Calculated properties

| compound | space group | system | method | remark | result | experiment |
|---|---|---|---|---|---|---|
| IrCuAl4 | P4/mmm | - | MACE-MPA-0 (machine-learned potential) | - | formation energy from the elements -0.37 eV/atom | - |
| orthorhombic Mo₃WS₈ | Pmm2 | [100]–[010] shear strain: +3.6% | PBE+D3(BJ) | - | static dielectric constant ε0 12.6 | - |
| cubic Cd₂PtLi | Fm3̄m | fixed LiPtGa₂ cell | SCAN | - | average DOS within approximately ±0.2 eV of the Fermi level 0.256 states/eV per atom; average Fermi velocity 12.38 10⁵ m/s | - |
| tetragonal NbTaLi₂O₆ | I4mm | under biaxial strain of +0.75% in the (001) plane | PBEsol | - | theoretical band gap 1.90 eV | - |
| trigonal Al₄Se₃S | P3m1 | under biaxial strain of -0.5% in the (0001) plane | PET-OMAD-S+D3(BJ) (machine-learned potential) | - | strain energy Es 0.383 meV per atom; ⟨σ∥⟩ (tension positive) -0.581 GPa | - |
| hexagonal copper monotelluride | P6₃/mmc | under an applied pressure of 2.5 GPa | PBEsol | - | V/N 23.4 Å³/atom | CuTe (Pmmn) at ambient pressure: volume = 21.37 Å³/atom (diffraction) |
| cubic AlMn₂Nb | Fm3̄m | ferromagnetic | LDA | - | average DOS within approximately ±0.4 eV of the Fermi level 0.831 states/eV per atom; spin polarization ratio near the Fermi energy -66.07 %; highest spin magnetic moment among all atomic sites 1.132 Bohr magnetons | - |
| monoclinic MoTi₃Si₃Ge | Pm | - | PBEsol | - | average DOS within approximately ±0.2 eV of the Fermi level 0.631 states/eV per atom | - |
| 2H-aluminum nitride | - | - | PET-MAD-S 1.6 (machine-learned potential) | - | elastic stiffness c44 117.8 GPa; ν (Hill average) 0.230; Vickers hardness HV from an empirical formula 19.16 GPa; polycrystalline longitudinal sound velocity 10.52 km/s; aggregate shear-wave velocity VS 6.229 km/s; Debye temperature ΘD from the average sound velocity 940.9 K | C44 = 118 GPa, Poisson's ratio = 0.25 (ceramic, 298 K), Knoop hardness = 12 GPa (295 K), longitudinal speed of sound = 11 km/s, transverse speed of sound = 6333 m/s (wurtzite), Debye temperature = 1150 K (wurtzite) |
| tetragonal zirconium silicate | P4̄m2 | - | PBEsol | - | ρ_calc 5.080 g cm⁻³; nearest-neighbor distance averaged over all atoms 1.882 Å; unit cell dimension a 3.318 Å; unit cell dimension c 5.444 Å; ⟨dNN⟩ (Si site, 4-fold coordination) 1.817 Å | ZrSiO4 (zircon, I41/amd): density = 4.669 g/cm³ (X-ray density) |
| trigonal Hg₂SSe | P3m1 | - | PET-OMAD-S (machine-learned potential) | - | elastic stiffness c44 12.00 GPa; ν (Hill average) 0.382; polycrystalline longitudinal sound velocity 3.021 km/s; aggregate shear-wave velocity VS 1.322 km/s; Debye temperature ΘD from the average sound velocity 148.1 K | - |
| fcc copper | - | - | revPBE | - | electronic density of states at the Fermi level N(EF) 0.310 states/eV per atom; average Fermi velocity 10.82 10⁵ m/s; shear modulus (VRH average) 48.05 GPa; VRH-averaged elastic modulus E 128.4 GPa; elastic stiffness c11 163.6 GPa; elastic stiffness c12 114.0 GPa | shear modulus = 45.5 GPa (polycrystal, 291 K, worked, oscillation method), Young's modulus = 125 GPa (annealed), C11 = 176.2 GPa (0 K, adiabatic), C12 = 122.5 GPa (fcc) |
| tetragonal Al₈Au₄GdSi | I4/mmm | - | PBE+U | - | V/N 18.7 Å³/atom | - |
| tetragonal InBP₂ | P4̄m2 | - | LDA | - | theoretical band gap 0.00 eV | - |
| tetragonal SnHfPb₂O₆ | I4mm | under an applied pressure of 6 GPa | LDA | - | V/N 13.2 Å³/atom | - |
| trigonal Nb₃ZrHf₂N₆ | P3m1 | under biaxial strain of -1% in the (0001) plane | MACE-MPA-0 (machine-learned potential) | - | strain energy Es 2.180 meV per atom; ⟨σ∥⟩ (tension positive) -3.062 GPa | - |
| monoclinic FeRbGe₃O₈ | C2 | - | r2SCAN | - | highest spin magnetic moment among all atomic sites 4.050 Bohr magnetons | - |
| monoclinic Mn₂CuAsSe₄ | Cm | under biaxial strain of -2% in the (001) plane | PBEsol | - | first-shell Mn bond distance (max.) 2.474 Å; out-of-plane strain ε⊥ for the (001) orientation 2.354 % | - |
| rhombohedral NbHfCN | R3m | under biaxial strain of +1.5% in the (0001) plane | PBEsol | - | unit cell dimension a 3.211 Å; unit cell dimension c 15.40 Å; ρ_calc 10.78 g cm⁻³; nearest-neighbor distance averaged over all atoms 2.242 Å; minimum first-shell coordination distance d_min of C 2.222 Å; first-shell C bond distance (max.) 2.255 Å | - |
| Sc3HfCu8 | R3m | - | r2SCAN | - | theoretical band gap 0.00 eV | - |
| orthorhombic HfGeTi₂O₈ | Pmm2 | - | rev-vdW-DF2 | - | orientationally averaged effective hole mass (harmonic average) 2.093 m0 | - |
| cubic hafnium nitride | Fm3̄m | fixed InN cell | PBE | - | average DOS within approximately ±0.2 eV of the Fermi level 0.353 states/eV per atom; average Fermi velocity 9.669 10⁵ m/s | - |
| NiAs-type molybdenum mononitride | P6₃/mmc | - | PBE | - | formation energy from the elements -0.46 eV/atom | MoN (phase not stated): formation enthalpy = -0.363 eV/atom |
| hexagonal Nb₅N₆ | P6₃/mcm | - | PBE | - | average DOS within approximately ±0.4 eV of the Fermi level 0.281 states/eV per atom | - |
| trigonal SrMn₂SbBi | P3m1 | - | LDA | - | ρ_calc 6.957 g cm⁻³; nearest-neighbor distance averaged over all atoms 2.696 Å; unit cell dimension a 4.329 Å; unit cell dimension c 7.769 Å; ⟨dNN⟩ (Sr site, 6-fold coordination) 3.265 Å | - |
| monoclinic Ag₂CuTeS₃I | Cm | - | PBEsol | doubtful | orientationally averaged effective hole mass (harmonic average) 0.880 m0 | - |
| tetragonal ZnNi₂Ca₅ | I4/mcm | - | PBE | - | unit cell dimension a 7.613 Å; unit cell dimension c 14.62 Å | - |
| orthorhombic tantala | Cmmm | under biaxial strain of -0.5% in the (100) plane | PET-MAD-S 1.6+D3(BJ) (machine-learned potential) | - | V/N 13.6 Å³/atom | unstrained Ta2O5 (Pmmm): volume = 12.73 Å³/atom (diffraction) |
| trigonal AlGa₃In₄N₈ | P3m1 | under biaxial strain of -1.5% in the (112̄0) plane | PBEsol | - | strain energy Es 5.523 meV per atom; ⟨σ∥⟩ (tension positive) -4.316 GPa | - |
| GeSi3 | R3m | +2% biaxial strain in the (0001) plane | r2SCAN | - | min. optical phonon freq. at Γ (imag. as negative) 101.0 cm⁻¹ | - |
| Sn3C2Ge | P3m1 | - | PBE+SOC | - | average DOS within approximately ±0.2 eV of the Fermi level 0.213 states/eV per atom | - |
| orthorhombic VTa₃O₈ | Cmmm | - | PBE | - | formation energy from the elements -2.64 eV/atom | - |